r2SCAN predicts that MnGeTe3 in #12 has a highest magnetic moment on any atom of 4.17 μ_B, a μ_0M of 0.31 T, an abs((N_↑ − N_↓)/(N_↑ + N_↓)) at E_F of 100 % and an energy gain of the FM state over the most stable alternative spin configuration of 43 meV per magnetic atom.
Experimentally, Ca2MnWO6 (P21/c) has an ordered moment of 4.91 μB (for Mn, 1.9 K, neutron powder diffraction). r2SCAN+U gives double perovskite Ca2MnWO6 a highest magnetic moment on any atom of 4.20 μ_B, a μ_0M of 0.00 T and an energy gain of the FM state over the most stable alternative spin configuration of -7 meV per magnetic atom.
r2SCAN predicts that YScMn4 in #216 has a highest magnetic moment on any atom of 3.76 μ_B, a μ_0M of 0.00 T, an abs((N_↑ − N_↓)/(N_↑ + N_↓)) at E_F of 0.0 % and an energy gain of the FM state over the most stable alternative spin configuration of -254 meV per magnetic atom.
r2SCAN+U gives NiSi(BO3)2 in #148 (remark: the magnetic order is undecided) a highest magnetic moment on any atom of 1.74 μ_B, a μ_0M of 0.29 T and an energy gain of the FM state over the most stable alternative spin configuration of 0.0 meV per magnetic atom.
r2SCAN gives KMnSb2 in #129 a highest magnetic moment on any atom of 4.07 μ_B, a μ_0M of 0.00 T, an abs((N_↑ − N_↓)/(N_↑ + N_↓)) at E_F of 0.0 % and an energy gain of the FM state over the most stable alternative spin configuration of -148 meV per magnetic atom.
r2SCAN predicts that Ba3CeNiO6 in #167 has a highest magnetic moment on any atom of 1.60 μ_B, a μ_0M of 0.00 T and an energy gain of the FM state over the most stable alternative spin configuration of -1 meV per magnetic atom.
r2SCAN+U predicts that CuNiFe4O8 in #12 has a highest magnetic moment on any atom of 3.95 μ_B, a μ_0M of 0.24 T and an energy gain of the FM state over the most stable alternative spin configuration of -196 meV per magnetic atom.
r2SCAN gives BaNi3In5 in P6/mmm a highest magnetic moment on any atom of 0.14 μ_B, a μ_0M of 0.02 T, an abs((N_↑ − N_↓)/(N_↑ + N_↓)) at E_F of 30 % and an energy gain of the FM state over the most stable alternative spin configuration of 0.0 meV per magnetic atom.
Measurements on NaCoF3 (Pnma) find an ordered moment of 2.89 μB (for Co, 4 K, powder neutron diffraction). PBE gives NaCoF3 in #62 a highest magnetic moment on any atom of 2.50 μ_B, a μ_0M of 0.00 T and an energy gain of the FM state over the most stable alternative spin configuration of -80 meV per magnetic atom.
PBEsol predicts that FeCrTe in F-43m has a highest magnetic moment on any atom of 2.42 μ_B, a μ_0M of 0.49 T, an abs((N_↑ − N_↓)/(N_↑ + N_↓)) at E_F of 100 % and an energy gain of the FM state over the most stable alternative spin configuration of 32 meV per magnetic atom.
r2SCAN+U predicts that MoSi2O5(PO4) in #37 (remark: the magnetic order is undecided) has a highest magnetic moment on any atom of 0.43 μ_B, a μ_0M of 0.00 T and an energy gain of the FM state over the most stable alternative spin configuration of -1 meV per magnetic atom.
r2SCAN gives CoTcO3 in R3 (remark: the magnetic order is undecided) a highest magnetic moment on any atom of 2.53 μ_B and a μ_0M of 0.00 T.
r2SCAN+U gives Mn2WF7 in P-1 a highest magnetic moment on any atom of 4.08 μ_B, a μ_0M of 0.00 T and an energy gain of the FM state over the most stable alternative spin configuration of -15 meV per magnetic atom.
r2SCAN gives MgMnO(PO4) in #15 a highest magnetic moment on any atom of 3.32 μ_B, a μ_0M of 0.00 T and an energy gain of the FM state over the most stable alternative spin configuration of -4 meV per magnetic atom.
r2SCAN+U+rVV10 gives CrNb2O6 in #136 a highest magnetic moment on any atom of 2.46 μ_B, a μ_0M of 0.00 T and an energy gain of the FM state over the most stable alternative spin configuration of -2 meV per magnetic atom.
Experimentally, BaFeO3 (Pm-3m) has a saturation moment per atom of 0.7 μB (cubic perovskite, powder, in a saturating field, magnetisation). PBE gives cubic BaFeO3 in Pm-3m a highest magnetic moment on any atom of 2.83 μ_B, a μ_0M of 0.69 T, an abs((N_↑ − N_↓)/(N_↑ + N_↓)) at E_F of 14 % and an energy gain of the FM state over the most stable alternative spin configuration of 44 meV per magnetic atom.
r2SCAN gives Ti3Sn in Pm-3n a highest magnetic moment on any atom of 0.84 μ_B, a μ_0M of 0.56 T, an abs((N_↑ − N_↓)/(N_↑ + N_↓)) at E_F of 2 % and an energy gain of the FM state over the most stable alternative spin configuration of 19 meV per magnetic atom.
r2SCAN+U gives barium nickel tantalate in #164 a highest magnetic moment on any atom of 1.74 μ_B, a μ_0M of 0.00 T and an energy gain of the FM state over the most stable alternative spin configuration of -1 meV per magnetic atom.
r2SCAN predicts that BaSrTaMoO6 in P63/mmc has a highest magnetic moment on any atom of 1.20 μ_B, a μ_0M of 0.00 T and an energy gain of the FM state over the most stable alternative spin configuration of -89 meV per magnetic atom.
In the lab, Fe3O4 (Fd-3m) shows an ordered moment of 3.82 μB (for Fe, A site, polarized neutron diffraction). In the lab, Fe3O4 (magnetite, Fd-3m) shows a saturation magnetisation of 0.608 T. r2SCAN+U predicts that iron(II,III) oxide in #12 has a highest magnetic moment on any atom of 3.92 μ_B, a μ_0M of 0.77 T and an energy gain of the FM state over the most stable alternative spin configuration of -96 meV per magnetic atom.
In experiments on MnS (Fm-3m), the ordered moment is 5 μB (α, for Mn, low temperature, neutron diffraction). HSE06 predicts that α-manganese sulfide has a highest magnetic moment on any atom of 4.43 μ_B, a μ_0M of 0.00 T and an energy gain of the FM state over the most stable alternative spin configuration of -73 meV per magnetic atom.
r2SCAN+U gives Co3Fe2F15 in #2 a highest magnetic moment on any atom of 4.05 μ_B, a μ_0M of 0.00 T and an energy gain of the FM state over the most stable alternative spin configuration of -179 meV per magnetic atom.
r2SCAN+U+rVV10 gives WBrCl2 in #63 a highest magnetic moment on any atom of 1.84 μ_B and a μ_0M of 0.00 T.
r2SCAN predicts that SrLaCrTcO6 in #146 has a highest magnetic moment on any atom of 2.27 μ_B, a μ_0M of 0.00 T and an energy gain of the FM state over the most stable alternative spin configuration of -175.1 meV per magnetic atom.